Simulation summary

- tetragonal BaCu2GaSe4 (space group I-42m, no. 121), neutral Ga_Cu, 32 atoms per supercell: HISS electronic density of states near the Fermi level (within about 0.4 eV) 0.181 states/eV per atom
- tetragonal Fe2B (space group I4/mcm): DFT (PBEsol) mean atomic volume 8.6 A^3/atom [observed: volume = 9.24 Å³/atom (diffraction)]
- triclinic CrPSe4 (space group P-1, no. 2): DFT-LDA max. atomic spin moment ms 3.125 μB
- MgCrP2O7 (space group C2), As substituting for P, 25% As: r2SCAN meta-GGA net spin magnetic moment per cell 8 μB, max. atomic spin moment ms 3.363 μB
- MnP-type IrSi(110) slab, d_slab = 7.0 Å: HSE06 hybrid DFT (remark: doubtful: the k-mesh, or the interpolation on it, may be too coarse) electron work function 4.90 eV [observed: IrSi (Pnma): work function = 5.08 eV (photoemission in UHV)]
- Y2I3 (space group C2/m): TASK computed largest Eg near the Fermi energy 1.007 eV, computed E_gap (HOMO-LUMO) 1.007 eV
- rhombohedral Sc4Ru2PdGa(11-20) slab (space group R-3m, no. 166), d_slab = 11.4 Å: WC electronic density of states near the Fermi level (within about 0.2 eV) 0.654 states/eV per atom
- tetragonal MoIr8(100) slab (space group I4/mmm, no. 139), d_slab = 16.3 Å: HSE06 hybrid DFT electron work function 4.71 eV
- orthorhombic LaSnO2Br (space group Fmm2, no. 42): MACE-MPA-0 (machine-learned potential) mean atomic volume 20.5 A^3/atom
- rhombohedral Sc2Zr3Zn2 (space group R3m, no. 160), Mg_Zn (next to 4 Sc, 3 Zn and 4 Zr), substituted fraction x = 1/8: r2SCAN meta-GGA unit-cell edge length a 4.848 Å, cell parameter along the c axis 21.65 Å, mean distance between the dopant and its 11 nearest neighbours 3.061 Å, atomic volume change ΔΩ/Ω0 1.314 %
- tetragonal BaFe2Si2 (space group I4/mmm, no. 139): DFT (PBEsol) electronic density of states near the Fermi level (within about 0.2 eV) 0.793 states/eV per atom
- trigonal RuCo3 (space group P-3m1, no. 164): r2SCAN meta-GGA electronic density of states near the Fermi level (within about 0.2 eV) 0.914 states/eV per atom, spin polarization P close to the Fermi level -42.30 %, max. atomic spin moment ms 1.913 μB
- tetragonal InAl4PSb4(100) slab (space group I-4, no. 82), d_slab = 19.2 Å: r2SCAN meta-GGA E_vac − E_CBM 4.38 eV
- tetragonal GaN (space group P42/mnm, no. 136), In_Ga, substituted fraction x = 1/16: AM05 computed largest Eg near the Fermi energy 1.788 eV, computed E_gap (HOMO-LUMO) 1.788 eV [observed: undoped GaN (P63mc): band gap = 3.5 eV (bulk)]
- cubic Ca2AuGa(110) slab (space group Fm-3m, no. 225), d_slab = 7.6 Å: r2SCAN meta-GGA E_surf 0.77 J m⁻²
- Sr3Zn3CdIn2Ga6 (space group C2): PET-MAD-S 1.6 (machine-learned potential) compression modulus 52 GPa
- trigonal SrCaAu2Ga2(11-20) slab (space group P-3m1, no. 164), d_slab = 4.6 Å: PET-MAD-S 1.6 (machine-learned potential) E_surf 0.87 J m⁻²
- BaCoTe2O8 (space group C2/m), (100) surface, 8.5 Å film: mTASK (remark: doubtful) ionization potential 5.56 eV
- tetragonal TaIr3Si2 (space group P4/mmm, no. 123): OFR2 mean atomic volume 13.9 A^3/atom
- trigonal TlCdCrCl6(11-20) slab (space group P312, no. 149), d_slab = 6.5 Å: DFT (PBEsol) ionization potential 6.35 eV
- Ti2TaMo2 (space group R-3m), (0001) surface, 9.2 Å film: SCAN+rVV10 computed band-gap energy 0.00 eV
- orthorhombic Mo2WPt6Cu2Ni (space group Amm2, no. 38): MACE-MPA-0 (machine-learned potential) E_f -0.25 eV per atom
- tetragonal Pd6AuAg (space group P4/mmm, no. 123), neutral Pd_Ag, 32-atom simulation cell, with respect to the elemental phases: r²SCAN+SOC (remark: doubtful: it includes the strain energy of another functional's geometry) defect formation enthalpy ΔHf 0.21 eV
- monoclinic Y2I2Cl (space group C2/m, no. 12): r²SCAN+D3(BJ) computed largest Eg near the Fermi energy 0.703 eV, computed E_gap (HOMO-LUMO) 0.703 eV